Computed values

ordered TaW0.75Mo0.25 (Pmmm), V_Ta^× center (next to 8 W), 32-atom simulation cell, with respect to the elemental phases / r2SCAN / formation energy: 5.07 eV
Mg2CoSn (P6_3/mmc) / PBEsol+DMFT / largest lasting moment of a d shell in the paramagnet: 0.202 μB / largest instantaneous moment of a d shell: 1.323 μB / mass enhancement of the quasiparticles: 1.373
ordered NbW0.8Mo0.2 (P4/mmm), (110) face, 6.8 Å slab / PET-OMAD-S (machine-learned potential) / surface energy: 2.86 J/m2
BaPtTeO6 (P312), (11-20) surface, 7.9 Å film / SevenNet-l3i5 (machine-learned potential) (remark: doubtful: the cells may differ in a second way, such as a distortion that only some of them made, so their differences needn't come from the stated change) / surface energy: 0.94 J/m2
NiSbTe (P2_13), (001) face, 6.3 Å slab / LDA / work function: 4.78 eV
MnCoGa (I4mm), (100) surface, 5.9 Å film / HSE12 / theoretical band gap: 0.00 eV
LiIrSn4 (Fmmm), Cu_Li center, substitution level 1/4 / r2SCAN / substitution energy: 1.32 eV
Sc3HfPd4 (R-3m), W_Hf center, substitution level 1/4 / r2SCAN / density of states within about 0.4 eV of the Fermi level: 0.721 states/eV per atom
Mg4HfZrFe2Rh8 (I4/mmm) / SOGGA / density of states within about 0.4 eV of the Fermi level: 0.370 states/eV per atom / spin polarisation near the Fermi level: -4.77 % / largest spin moment on one atom: 3.211 μB
WSeS (P-6m2) / HSE06 / theoretical widest gap near the Fermi level: 1.177 eV / theoretical gap between filled and empty levels: 1.177 eV [experiment: WSeS (P3m1): optical gap 1.9 eV (film, 1 layer, 0 K, photoluminescence)]
Pd2PtZn2O8 (C2/m) / HSE06 / theoretical band gap: 2.48 eV
NaGaAs (C2/m), (001) face, 14.2 Å slab / r2SCAN / electron affinity: 2.30 eV
AgSbO2 (P2_1/m) / SevenNet-l3i5 (machine-learned potential) / formation energy: -0.81 eV/atom
AuCu5 (Cmmm), (100) face, 3.7 Å slab / PBEsol / density of states within about 0.2 eV of the Fermi level: 0.302 states/eV per atom
MgHfNi2Bi2 (Fdd2), Hf_i^× center, cell size N_atoms = 24 / TM (remark: doubtful) / net spin moment of the cell: 0.462 μB / largest spin moment on one atom: 0.166 μB
AgCdInSe3 (Cm), Al substituting for Cd, 1 in 6 / r2SCAN+SOC (remark: doubtful: it includes the strain energy of another functional's geometry) / substitution energy: 0.03 eV
Pd3AuSn (C2/c), (001) face, 9.2 Å slab / r2SCAN / theoretical band gap: 0.00 eV
InMnF3 (C2/m), (100) face, 10.8 Å slab / PBEsol (remark: not the ground state) / largest spin moment on one atom: 4.301 μB
LaTlI, Ra_La center in a sheet, substitution level 1/8 / r2SCAN+D3(BJ) (remark: doubtful: it includes the strain energy of another functional's geometry) / substitution energy: 0.28 eV
WCo (R-3m), (11-20) surface, 6.7 Å film / optB88-vdW / theoretical band gap: 0.00 eV
LaRhP (I41md), (110) surface, 5.8 Å film / HSE06 / theoretical band gap: 0.00 eV [experiment: bulk LaRhP (I41md): band gap 0 eV (a metal, no gap)]
KLiTlSb (R3m), (11-20) face, 4.7 Å slab / LDA / electron affinity: 3.18 eV
Ti3TaN (Pm-3m) / AM05 / density of states within about 0.4 eV of the Fermi level: 0.679 states/eV per atom
Fe2O3 (R-3c), P substituting for O, 1 in 24 / r2SCAN / lattice constant a: 5.007 Å / lattice constant c: 13.73 Å / mean distance from the doped site to its 4 nearest neighbours: 2.121 Å / change in volume per atom: 14.69 %
chalcopyrite AgGaS2 (I-42d) / PBEsol / formation energy: -0.52 eV/atom [experiment: formation enthalpy -302.8 kJ/mol (298 K, EMF)]
Ca2ScSbO6 (P21/c), (010) surface, 11.3 Å film / HSE06 / ionization potential: 7.12 eV
Ca2MgSe3 (Immm), As_Se center (site 2 of 2), substitution level 1/15 / HSE06 (remark: doubtful: it includes the strain energy of another functional's geometry) / substitution energy: 2.95 eV
Ag2SiTe3 (P21/c), (010) surface, 7.3 Å film / WC / theoretical smallest direct gap: 0.621 eV
Rb2PdO2 (Cmc2_1) / PBEsol / bulk modulus: 56 GPa
ordered Mg0.25Zn0.75Se0.75Te0.25 (R3m), (11-20) face, 8.2 Å slab / HISS+SOC / electron affinity: 3.25 eV
KRb5Br6 (Cm) / HSE06 / formation energy: -1.91 eV/atom
TaSi6C7 (R3m), Ge substituting for C (site 7 of 7), 14.3% Ge / LDA / density of states within about 0.4 eV of the Fermi level: 0.224 states/eV per atom